Computed values

compound	space group	system	lab value	functional	remark	result
alpha-quartz silica (0001)	-	18.4 Å thick	SiO2 (amorphous): ionisation energy 9.4 eV	PBE+D3	-	valence band maximum below the vacuum level 8.38 eV
Ge9Si	Cm	neutral Ge vacancy (site 2 of 9), 30-atom cell	-	GFN1-xTB (tight binding)	-	computed highest occupied to lowest unoccupied eigenvalue gap 0.000 eV
ordered Al0.5In0.5Se	P1	-	-	LDA	doubtful: it includes the strain energy of another functional's geometry	enthalpy of mixing ΔH_mix from the C2/m end members InSe and AlSe -9.960 meV per atom
Ga2AlAsSb2	P3m1	-	-	r²SCAN	-	heat of formation -0.29 eV atom⁻¹
rutile (titanium dioxide)	-	(001)-oriented surface, 4.5 Å thick	-	PBE	-	average distance from each atom to its closest neighbor 1.880 Å; film thickness (nucleus to nucleus) 2.884 Å; minimum interatomic distance 1.862 Å
Fe3Si	Fm-3m	-	volume 11.24 Å³/atom (diffraction)	PBE	-	atomic volume 11.1 Å3/atom
Y2Lu2S5O	C2	-	-	r²SCAN	-	electron band mass 0.85 m_0
IGZO	R3m	Ge substitutional on Ga (Ge_Ga), 1 out of 4	-	PBE+D3(BJ)	doubtful: it includes the strain energy of another functional's geometry	energy of substitution 1.75 eV
CaBe2As2	P-3m1	(11-20) surface, 11.4 Å film	-	optB86b-vdW	doubtful: it includes the strain energy of another functional's geometry	surface energy per unit area 0.87 J m⁻²
L10 FeNi (110)	P4/mmm	3.5 Å thick	-	LDA	-	net magnetization 1.78 μB/atom
AlCuAg2 (010)	Cm	8.9 Å thick	-	PBEsol	-	work function 4.13 eV
zirconia	Pca21	-	ZrO2 (phase not stated): formation enthalpy -1100.6 kJ/mol (298 K)	PBE	doubtful: it includes the strain energy of another functional's geometry	heat of formation -3.41 eV atom⁻¹
rock-salt scandium nitride (001)	Fm-3m	4.5 Å thick	-	PBEsol	-	valence band maximum below the vacuum level 3.37 eV
CdLi2GeSe4	I-42m	In substitutional on Cd (In_Cd), 1 out of 5	-	r²SCAN	doubtful	energy of substitution 0.76 eV
AlB2N2P	Imm2	-	-	PBEsol	-	minimum optical phonon frequency ω_min at the Γ point (imaginary modes negative) 113.1 cm-1
half-Heusler hafnium nickel tin	F-43m	Al substitutional on Sn (Al_Sn), 1 out of 8	-	r²SCAN	-	unit-cell edge length a 6.054 Å; mean dopant-site bond length (CN = 4) 2.579 Å; lattice volume change on a per-atom basis -0.779 %
Ni2PtCo3Fe2	R3m	-	-	PET-OMat-S (machine-learned potential)	-	Hill shear modulus 87.33 GPa; Young's modulus (Voigt–Reuss–Hill average) 225.2 GPa; elastic modulus C11 346.3 GPa; elastic modulus C12 125.2 GPa; elastic modulus C13 78.63 GPa; elastic modulus C33 347.2 GPa
aluminum sulfide	Cc	neutral interstitial Cu (Cu_i), in the sulfur-rich limit, using a cell of 30 atoms	-	PBE	-	E_form 1.91 eV
MoVB4	Pmmm	neutral vanadium-on-Mo antisite defect, 24-atom cell, chemical potentials of the pure elements	-	PBEsol	-	E_form -1.40 eV
Ir2Sr	I41/amd	La substitutional on Sr (La_Sr), 25% La doping, -1% biaxial strain in the (001) plane	-	WC	-	D(E) averaged from about 0.4 eV below to about 0.4 eV above EF 0.834 states/eV per atom
delta-WN	P-6m2	O substituting for N, 1 in 18	-	PBE	-	D(E) averaged from about 0.4 eV below to about 0.4 eV above EF 0.456 states/eV per atom
HgCs2Te2	Pbam	-	-	PBEsol	-	heat of formation -0.76 eV atom⁻¹
titanium tetrachloride	P2/c	-	-	PBE+D3(BJ)	-	bulk elastic modulus 12 GPa
PbGe7	P3m1	neutral Ge vacancy defect (Vac_Ge) (site 3 of 7), 32 atoms/cell	-	PBE	doubtful	D(E) averaged from about 0.4 eV below to about 0.4 eV above EF 0.233 states/eV per atom
GaAlN2	P4/mmm	(110) surface, 8.3 Å film	-	PBEsol	-	valence band maximum below the vacuum level 4.40 eV
Sn4Pd	Ccce	-	formation enthalpy -135 kJ/mol, or -0.2798 eV/atom	r²SCAN	-	heat of formation -0.15 eV atom⁻¹
barium (111)	Fm-3m	7.1 Å thick	-	r²SCAN	-	surface energy per unit area 0.31 J m⁻²
BiLa4Sb3	Pm-3m	neutral La vacancy defect (Vac_La) (next to 6 Sb), 32-atom cell, chemical potentials of the pure elements	-	PBE	-	E_form 5.42 eV
Sn2TiS6	C2/m	two-dimensional crystal, layer count 2	-	PBE+D3(BJ)	-	directional harmonic mean hole mass ⟨1/mh*⟩⁻¹ 0.318 m_0
ordered Cd0.5Zn0.5Te (11-20)	P3m1	8.8 Å thick	-	r²SCAN	-	valence band maximum below the vacuum level 5.64 eV
MnP-type nickel monosilicide (001)	Pnma	11.1 Å thick	NiSi (Pnma): work function 4.82 eV	PBE	-	work function 4.34 eV
Ga4In2P5As	P1	Hg substitutional on In (Hg_In) (next to 1 As and 3 P), 1 out of 4	-	PBEsol	-	energy of substitution 1.07 eV